aluminum nitride, thin (10-10)-oriented layer, about 8 Å thick, with In for the outermost Al by HSE06@PBE -> calculated VBM–CBM gap 1.57 eV
AgK2Sb in Cmcm by HSE06 -> calculated VBM–CBM gap 1.73 eV
SnGe3 in P3m1, (11-20) surface plane, 8.3 Å film, hydrogen-capped by LDA -> calculated VBM–CBM gap 1.13 eV
PbZrSiO6 in P2 by HSE06 -> calculated VBM–CBM gap 3.83 eV
NaO3Br in P213 by HSE06@PBE -> calculated VBM–CBM gap 6.30 eV; vs expt.: optical gap 4.85 eV (single crystal, fundamental absorption, indirect transitions, optical absorption)
GaCu2ScO4 in P-3m1 by HSE06 -> calculated VBM–CBM gap 2.54 eV
Li2H2SO5 in P2_1 by PBE0@PBE -> calculated VBM–CBM gap 8.46 eV
PtSeTe in P3m1, 2D form, 1 layer by optB88-vdW -> calculated VBM–CBM gap 1.01 eV
Cs2Ni2PdSe4 in C2/m by HSE06 -> calculated VBM–CBM gap 1.84 eV
HfTiS4 in P2/m, sheet, 2 layers by HSE06 -> calculated VBM–CBM gap 1.03 eV
PtZrP2F2 in Pm, 2D form, 1 layer by r2SCAN -> calculated VBM–CBM gap 0.00 eV
InBN2 in Cm by GW (G0W0@PBE) -> calculated VBM–CBM gap 1.48 eV
Zn2MgO3 in C2, (100) surface plane, 9.7 Å film by PBE -> calculated VBM–CBM gap 1.78 eV; vs expt.: Zn2MgO3 (alloy, P63mc): band gap 3.99 eV (film, optical transmission)
BiSbSe3 in Pnma, (100) surface plane, 5.8 Å film by HSE06@PBE -> calculated VBM–CBM gap 1.45 eV
Ni3Sn-type CdMg3, (10-11) surface plane, 3.7 Å film by LDA -> calculated VBM–CBM gap 0.00 eV
SnHfSe4 in C2/m, 2D form, 1 layer by LDA -> calculated VBM–CBM gap 0.00 eV